With HSE06 hybrid DFT, we obtain for ferroelectric BaAl₂O₄ a calculated electronic band gap of 5.83 eV. Measurements on BaAl2O4 (P63) find an optical gap of 6.5 eV (roughly, at 10 K, by ultraviolet excitation spectroscopy, on a powder).
Calculations on BaMnS2 (space group Cmcm) with PBEsol+DMFT at 600 K, paramagnetic yield a largest instantaneous local magnetic moment along one axis from DMFT of 4.71 μB, a largest screened local moment along one axis from paramagnetic DMFT of 4.7 μB and a calculated energy gap of the paramagnetic state from dynamical mean-field theory of 1.9 eV.
Calculations on Ga1 Ir2 V1 (space group Fm3̄m, No. 225) with r2SCAN meta-GGA yield a highest magnetic moment on any atom of 1.70 μB, a magnetization of 0.00 T, an absolute DOS spin polarization at E_F of 0.0 % and an energetic preference for ferromagnetism over the lowest-lying alternative ordering of -20 meV per magnetic atom.
Calculations on Mn1 O4 V1 (space group P2₁/m, No. 11) with DFT (PBE) yield a net magnetic moment μ of 0.00 μ_B/atom.
With r2SCAN+U, we obtain for Mn1 O5 Sr4 (space group Pmn2₁, No. 31) a cell volume per atom of 16.3 Å3/atom.
With r2SCAN meta-GGA, we obtain for Au1 Ba2 P1 (space group Fd3̄m, No. 227) a net magnetic moment μ of 0.00 μ_B/atom.
With r2SCAN meta-GGA, we obtain for inverse perovskite Ti₃InN a crystallographic density D_x of 6.13 g/cm^3, an energy above the convex hull of competing phases of 28 meV per atom, a cohesive energy E_c of 5.22 eV/atom and a density of states at the Fermi level of 0.43 per eV per atom. In the lab, it shows a density of 6.15 g/cm³ (cubic, X-ray density).
Calculations on Na3CrO4(O2)2 (space group P2) with DFT (PBE) yield a net magnetic moment μ of 0.25 μ_B/atom.
With r2SCAN meta-GGA, we obtain for Cr2 Nb1 O8 W1 (space group Cm, No. 8) a cell volume per atom of 12.3 Å3/atom.
With r2SCAN+rVV10, we obtain for zinc-blende AlAs a formation energy of -0.61 eV/atom. Experiment gives it a formation enthalpy of -116.3 kJ/mol (zincblende, 300 K).
With HSE06 hybrid DFT, we obtain for perovskite LaInO₃ a calculated electronic band gap of 4.31 eV.
With r2SCAN+rVV10, we obtain for K2 Ni1 Se2 (space group Immm, No. 71) a net magnetic moment μ of 0.00 μ_B/atom.
Calculations on Ba4 Mn3 O9 (space group Imm2, No. 44) with r2SCAN meta-GGA yield a net magnetic moment μ of 0.00 μ_B/atom.
Calculations on ilmenite-type NiMnO₃ (space group R3̄, No. 148) with DFT (PBE) yield a net magnetic moment μ of 0.20 μ_B/atom. When NiMnO3 (R-3) is measured, the saturation moment per atom is 0.14 μB (ilmenite, approximate, per formula unit).
With r2SCAN+rVV10, we obtain for Cd1 Cs2 O2 (space group Pbcn, No. 60) a crystallographic density D_x of 5.84 g/cm^3, an energy above the convex hull of competing phases of -26 meV per atom and a cohesive energy E_c of 3.02 eV/atom.
Calculations on VFeSb (space group F-43m) with r2SCAN meta-GGA yield an incompressibility of 67 GPa.